formula	symmetry	case	experiment	method	remark	result
NaLiZrF6	P312, no. 149	-	-	DFT (r2SCAN)	-	formation energy from the elements -3.6 eV/atom
MgLu2SnO6	R-3	-	-	DFT (PBEsol)	-	lowest optical-branch frequency at the BZ center (negative for an imaginary mode) 120.3 1/cm; average high-frequency dielectric constant 4.062; static refractive index n(0) averaged over directions 2.016; Δn (ne − no) -0.007
Hg3Se2Te	P3m1, no. 156	-	-	PET-OMat-S (machine-learned potential)	-	c44 11.72 GPa; Poisson's ratio νH in the Hill approximation 0.335; isotropic aggregate VP 2.731 km/s; transverse acoustic velocity vT in polycrystalline form 1.360 km/s; θD^el 141.8 K
Mg3ZnO4	Cmmm	-2% biaxial strain in the (001) plane	-	GW (G0W0 from HSE06)	-	calculated lowest direct bandgap 6.856 eV
MgHfAg4	Cmmm, no. 65	-	-	hybrid DFT (HSE06)	-	bulk modulus 99 GPa
CSi4	R-3m, no. 166	-	-	DFT-LDA	-	density of states within about 0.2 eV of the Fermi energy 0.135 states/eV per atom
ZrSn2S5Se	P3m1, no. 156	-	-	r²SCAN+D3(BJ)	-	density 4.495 g/cm3; mean nearest-neighbour distance 2.582 Å; cell length a 3.683 Å; lattice parameter c 17.86 Å; average nearest-neighbor distance at the 6-coordinate Zr site 2.617 Å
Ca2AuP	Fm-3m, no. 225	-	-	DFT (PBEsol)	doubtful: the gap is so narrow that the bands may be inverted	effective mass of electrons 0.14 m0
NaMoCl6	R-3, no. 148	+2% [0001] uniaxial strain	-	DFT (PBEsol)	-	magnetic moment 0.1 Bohr magnetons per atom
Zr2Ag3Ge	Pmm2, no. 25	-	-	r²SCAN+SOC	-	density of states within about 0.2 eV of the Fermi energy 0.384 states/eV per atom
Hg2SnSiBi4	I-4, no. 82	-	-	DFT (r2SCAN)	-	cell length a 6.690 Å; lattice parameter c 12.95 Å; density 7.931 g/cm3; mean nearest-neighbour distance 2.789 Å; average nearest-neighbor distance around Hg (CN = 4) 2.913 Å
W3Ga	Pm-3n, no. 223	-	-	PET-OMAD-S (machine-learned potential)	-	isotropic shear modulus μ (Hill approximation) 112.2 GPa; Hill Young's modulus EH 293.1 GPa; c11 469.5 GPa; c12 143.5 GPa; c44 87.05 GPa; Poisson's ratio νH in the Hill approximation 0.306
CuAlSnSe4	I-4, no. 82	-	-	MACE-MPA-0 (machine-learned potential)	-	cell volume per atom 26 Å^3/atom
Sn3GeS2Se6	P3m1, no. 156	-	-	rVV10	-	c44 7.73 GPa; Poisson's ratio νH in the Hill approximation 0.309
Pd2GeSi	P4mm	-	-	DFT (PBEsol)	-	density 8.865 g/cm3; mean nearest-neighbour distance 2.495 Å; cell length a 3.409 Å; lattice parameter c 5.052 Å; average nearest-neighbor distance at the 8-coordinate Pd site 2.645 Å
Ga2SiS	I-42d, no. 122	-	-	DFT (PBEsol)	doubtful	reciprocal of the direction-averaged inverse hole effective mass 0.414 m0
YAl2	P6/mmm	+2% biaxial strain in the (0001) plane	-	MS-B86bl	-	density of states within about 0.2 eV of the Fermi energy 0.409 states/eV per atom; avg. Fermi velocity vF 5.782 10⁵ m/s; average in-plane normal stress (+ tensile, − compressive) 2.617 GPa
Hf2Pt3Al	R-3m	-	-	DFT (r2SCAN)	-	formation energy from the elements -1.0 eV/atom
SrCuO6I	P312, no. 149	+0.75% [1-100] uniaxial strain	-	PBEsol+SOC	-	largest local magnetic moment (spin contribution) 0.872 μB; max. abs. orbital moment on a single atom 0.074 μB
PbSb2O6-type SrSb2O6	P-31m, no. 162	-	band gap = 5.0 eV (powder, optical)	hybrid DFT (HSE06)	-	calculated band gap 4.8 eV
BaIn2Te4	I422	-	-	DFT (r2SCAN)	-	cell volume per atom 39 Å^3/atom
Ce2CuO4	Cmce, no. 64	-	-	DFT (PBEsol)	-	density 7.418 g/cm3; mean nearest-neighbour distance 2.087 Å; cell length a 5.261 Å; b lattice parameter 12.19 Å; lattice parameter c 5.696 Å; average nearest-neighbor distance at the 8-coordinate Ce site 2.525 Å
Cs3Br2I	P-3m1, no. 164	-	-	DFT (PBEsol)	-	formation energy from the elements -1.8 eV/atom
Lu2ZnTiO6	R-3	-	-	DFT (PBEsol)	without LO-TO splitting	maximum zone-center phonon frequency (no LO-TO splitting) 701 1/cm
K2RbBiF6	R3, no. 146	-	-	DFT (r2SCAN)	doubtful	reciprocal of the direction-averaged inverse hole effective mass 7.381 m0
Cu3Sc3SiSe8	P-4, no. 81	-	-	DFT (r2SCAN)	doubtful	reciprocal of the direction-averaged inverse hole effective mass 3.940 m0
Hf2AlC	R3m, no. 160	-	-	r²SCAN+SOC	doubtful: it includes the strain energy of another functional's geometry	formation energy from the elements -0.8 eV/atom
In2S2Te	I4_1md, no. 109	-	-	DFT (r2SCAN)	-	cell length a 7.625 Å; lattice parameter c 11.08 Å; density 4.343 g/cm3; mean nearest-neighbour distance 2.533 Å; average nearest-neighbor distance around Te (CN = 2) 2.734 Å
SrMgO2	P4/nmm, no. 129	-	-	DFT (PBEsol)	doubtful: the cell is unstable against strain in DFT	c11 -834.5 GPa; c12 1119 GPa; c13 38.25 GPa; c33 198.6 GPa; c44 46.64 GPa
Rb4Au4Se2TeS	Imm2	-	-	DFT-LDA	-	reciprocal of the direction-averaged inverse hole effective mass 0.656 m0
Fr2LuAgBr6	Fm-3m	+1.5% uniaxial strain along [110], other dimensions held	-	r²SCAN+D3(BJ)-ATM	-	lowest optical-branch frequency at the BZ center (negative for an imaginary mode) 22.35 1/cm; average high-frequency dielectric constant 3.442; static refractive index n(0) averaged over directions 1.855
SrLiO2	P4/mmm, no. 123	lattice fixed to that of SrAgO2	-	r²SCAN-L	-	density of states within about 0.2 eV of the Fermi energy 1.288 states/eV per atom; avg. Fermi velocity vF 1.704 10⁵ m/s